Calculated properties

Compound; Symmetry; System; Theory; Remark; ω_max(Γ) [cm⁻¹]; measured
LiOsF6; P312; -; GAM; without LO-TO splitting; 640; -
CsCl-type RuTi; -; under +4.5% shear between [001] and [110]; HSE06; without LO-TO splitting; 245; -
PtCuIr2; Fm-3m, #225; -; r2SCAN; without LO-TO splitting; 193; -
MgCN2; P63/mmc, #194; -; r2SCAN; without LO-TO splitting; 2287; -
Ca6Ge2O; Fm-3m; -; r2SCAN; without LO-TO splitting; 366; -
BaSe3; P-421m; +2.4% uniaxial strain along [100]; PBEsol; without LO-TO splitting; 242; -
B2 AlRh; Pm-3m, #221; ε_biax = -3% in the (110) plane; HSE03; without LO-TO splitting; 348; -
Zn2AgNi2Ca; P-3m1, #164; -; PBEsol; without LO-TO splitting; 230; -
SnGe2; Pnnm, #58; -; PET-OMat-S (machine-learned potential); "doubtful: it relaxed to a cell whose proportions differ from the given one's by over 8%; without LO-TO splitting"; 197; -
AlTaHf; Ima2, #46; -; PBEsol; without LO-TO splitting; 449; -
Hf2Zr2CN3; P-3m1; -; HSE06; without LO-TO splitting; 710; -
NiGeO3; R-3; -; HSE06; without LO-TO splitting; 718; -
gray As; R-3m, #166; -; r2SCAN+D3(BJ); without LO-TO splitting; 260; highest zone-centre phonon = 255.7 cm⁻¹ (single crystal, Raman scattering at room temperature)
GaSb; -; -; vdW-DF3-opt2; without LO-TO splitting; 213; highest zone-centre phonon = 226 cm⁻¹ (by Raman scattering, on a bulk sample)
β-WB; -; -; r2SCAN; without LO-TO splitting; 674; -
VCa5O6; C2/m, #12; +2% [010] uniaxial strain, lateral dimensions fixed; MACE-MPA-0 (machine-learned potential); "not the ground state; without LO-TO splitting"; 425; -
zircon VScO4; -; -; PBEsol; without LO-TO splitting; 922; highest zone-centre phonon = 914.2 cm⁻¹ (powder, Raman)
BiSnCu; P63mc, #186; -; HSE06; "doubtful: the cell's symmetry or starting geometry may have kept it from a lower structure; without LO-TO splitting"; 164; -
Cu3Au-type CdPt3; -; ε_biax = -0.8% in the (001) plane; PBEsol; without LO-TO splitting; 197; -
AgRhMo2; Pmmm, #47; fixed Mo2RhNi cell; r2SCAN; without LO-TO splitting; 276; -
CoFeNbSi; F-43m, #216; -; PET-OMat-S (machine-learned potential); without LO-TO splitting; 279; -
Pb5Si3; Pm, #6; -; r2SCAN; without LO-TO splitting; 293; -
ZnSrOTe; P63mc, #186; ε_biax = +1.5% in the (10-10) plane; r2SCAN; without LO-TO splitting; 576; -
KB3S5; P1, #1; uniaxial [010] strain of +2.4%; MACE-MPA-0 (machine-learned potential); without LO-TO splitting; 844; -